Computed values

We ran DFT (LDA) on a freestanding sheet of 2H-tantalum disulfide (space group P63/mmc, No. 194) (1 layer) and found that its work function is 6.05 eV. Experiment gives TaS2 (P63/mmc) a work function of 5.6 eV. We ran DFT-PBE on Bi-site Pb (PbBi) (site 1 of 3) in a sheet of Bi3SbTe6 (1 in 6) and found that its cell length a is 4.396 Å, its lattice parameter b is 7.618 Å, its geometric thickness (center to center of the outermost atoms) is 7.578 Å, its mean distance between the dopant and its 6 nearest neighbours is 3.224 Å and its per-atom area change ΔA/A0 is -0.086 %. We ran revPBE+D3(BJ) on the (100) surface of Ga2AsCl (space group Pmn21) (7.9 Å film) and found that its EA is 3.88 eV. When tetragonal InCuGeS4 (space group I-4, No. 82) is calculated with DFT-PBE, the cell length a is 5.629 Å and the lattice constant c is 10.23 Å. When rhombohedral NbCu3SeS3 (space group R3m, No. 160) is calculated with DFT-PBE, the formation energy is -0.60 eV atom⁻¹. We ran DFT-PBE on the (010) orthorhombic Ti2CN surface (space group Pmmn, No. 59) (8.5 Å film) and found that its average DOS within approximately ±0.2 eV of the Fermi level is 0.215 states/eV per atom. We ran MACE-MPA-0 (machine-learned potential) on MgOsO3 (space group R-3c) and found that its Hill shear modulus is 49.10 GPa, its VRH Young's modulus is 134.9 GPa, its C11 is 346.1 GPa, its C12 is 230.7 GPa, its C13 is 149.1 GPa and its C33 is 146.5 GPa. When Pt substituting for Au in AuCu3 (space group P-6m2) (25% Pt) is calculated with SCAN (remark: doubtful), the average DOS within approximately ±0.4 eV of the Fermi level is 0.318 states/eV per atom.